Simulation summary

At the PET-MAD-S 1.6 (machine-learned potential) level, Sc₅AgSe₈ (I-4) shows a volume of 23.7 Å³/atom. According to BEEF-vdW, PdAgCuO4 (Imma) has a volume of 12.6 Å³/atom. At the r2SCAN+D3(BJ) level, ZrMo₃S₈ (Imm2) ((010) in-plane biaxial strain of -2%) shows a volume of 18.2 Å³/atom. According to DFT-PBEsol, Hf2RhZn3 (P4mm) has a volume of 16.1 Å³/atom. According to DFT-PBEsol, TiCdMg₂ (P4/mmm) has a volume of 19.2 Å³/atom. According to DFT-PBEsol, SrMgAl₄ (F-43m) has a volume of 21.0 Å³/atom. At the rev-vdW-DF2 level, Mo3WO12 (Cm) (+2% biaxial strain in the (001) plane) shows a volume of 12.9 Å³/atom. According to hybrid DFT (HSE06), HfPdAuAl (F-43m) has a volume of 17.1 Å³/atom. According to PET-OMAD-S (machine-learned potential), BaAu2P4 (Fddd) (at 4 GPa) has a volume of 20.3 Å³/atom. When BaAu2P4 (Fddd) at ambient pressure is measured, the volume is 22.54 Å³/atom (293 K, diffraction). According to r2SCAN+D3(BJ), Sb₂Se₂Te (R3m) has a volume of 28.8 Å³/atom. Experimentally, Sb2Se2Te (R3m) has a volume of 28.79 Å³/atom (diffraction). At the MACE-MPA-0 (machine-learned potential) level, plutonium (P2₁/m) (remark: doubtful: it relaxed to a cell whose proportions differ from the given one's by over 8%) shows a volume of 17.9 Å³/atom. When Pu (Fm-3m) is measured, the volume is 24.89 Å³/atom (diffraction). According to N12, InGa4N2As3 (R3m) (+1.2% uniaxial strain along [11-20]) has a volume of 18.8 Å³/atom.